{"formula": "GeNi3S4", "sg": "Pmm2", "xc": "SevenNet-l3i5 (machine-learned potential)", "V/N [A^3/atom]": 16.9}
{"formula": "As2InZn2", "sg": "I4/mmm", "xc": "DFT-HSE06", "V/N [A^3/atom]": 21.7}
{"formula": "Sn3InO", "sg": "Cmcm", "xc": "MACE-MPA-0 (machine-learned potential)", "V/N [A^3/atom]": 23.7}
{"formula": "BiBr3", "sg": "P21/c", "case": "+1% uniaxial strain along [010]", "expt.": "unstrained BiBr3 (C2/m): volume 36.37 Å³/atom (diffraction)", "xc": "rev-vdW-DF2", "V/N [A^3/atom]": 35.7}
{"formula": "Ni2V3", "sg": "C2/c", "xc": "DFT-HSE06", "V/N [A^3/atom]": 11.9}
{"formula": "AsBeK4P", "sg": "R3m", "xc": "DFT-r2SCAN", "V/N [A^3/atom]": 33.3}
{"formula": "Ag4MoTe4", "sg": "I-42m", "xc": "DFT-r2SCAN", "V/N [A^3/atom]": 29.8}
{"formula": "Pt", "sg": "R-3m", "expt.": "Pt (Fm-3m): volume 15.08 Å³/atom (diffraction)", "xc": "MS-B86bl", "V/N [A^3/atom]": 15.0}
{"formula": "Co3Ti", "sg": "R-3m", "expt.": "Co3Ti (Pm-3m): volume 11.38 Å³/atom (diffraction)", "xc": "SevenNet-l3i5 (machine-learned potential)", "V/N [A^3/atom]": 11.7}
{"formula": "C16H6S6", "sg": "C2/c", "case": "pressurized to 1.5 GPa", "expt.": "C16H6S6 (C2/c) at ambient pressure: volume 12.73 Å³/atom (160 K, diffraction)", "xc": "HSE06+D3(BJ)", "V/N [A^3/atom]": 11.5}
{"formula": "Al3Mo2Cu", "sg": "P4/mmm", "case": "-2% biaxial strain in the (001) plane", "xc": "DFT-r2SCAN", "V/N [A^3/atom]": 14.4}
{"formula": "AgAu3Mg2Zn10", "sg": "Cm", "xc": "PET-OMat-S (machine-learned potential)", "V/N [A^3/atom]": 16.7}
{"formula": "HfN5Ti4", "sg": "Immm", "case": "+1% axial strain in the [010] direction", "xc": "PET-OMat-S (machine-learned potential)", "V/N [A^3/atom]": 10.1}
{"formula": "Nb2SSe", "sg": "Cm", "xc": "DFT-r2SCAN", "V/N [A^3/atom]": 16.8}
{"formula": "C25H23NSe", "sg": "C2", "xc": "rVV10", "V/N [A^3/atom]": 9.4}
{"formula": "Ag2Cl6Ir", "sg": "R-3", "xc": "r2SCAN+D3(BJ)", "V/N [A^3/atom]": 22.3}
{"formula": "Pb4S3Te", "sg": "C2/c", "xc": "DFT-PBEsol", "V/N [A^3/atom]": 27.5}
{"formula": "Se6Ti2Zr", "sg": "C2/m", "xc": "r2SCAN+D3(BJ)", "V/N [A^3/atom]": 23.8}
{"formula": "F3O3Tl3W", "sg": "R3", "case": "pressurized to 4 GPa", "xc": "DFT-r2SCAN", "V/N [A^3/atom]": 16.9}
{"formula": "alpha-perfluoromethane", "case": "pressurized to 6 GPa", "expt.": "CF4 (C2/c) at ambient pressure: volume 13.32 Å³/atom (diffraction)", "xc": "r2SCAN+D3(BJ)", "V/N [A^3/atom]": 9.6}
{"formula": "CrNb6", "sg": "C2/m", "case": "+2% biaxial strain parallel to (010)", "xc": "PET-MAD-S 1.6 (machine-learned potential)", "V/N [A^3/atom]": 17.6}
{"formula": "Mg2Y3Sn", "sg": "P-3m1", "case": "-1.2% biaxial strain in the (0001) plane", "xc": "DFT-r2SCAN", "V/N [A^3/atom]": 26.2}
{"formula": "Ge5Ni2Pt3Ti5", "sg": "C2", "case": "pressurized to 15 GPa", "xc": "DFT-PBEsol", "V/N [A^3/atom]": 15.0}
{"formula": "dimanganese nitride (Mn2N)", "sg": "Pnnm", "case": "+2% biaxial strain parallel to (001)", "xc": "DFT-r2SCAN", "V/N [A^3/atom]": 10.3}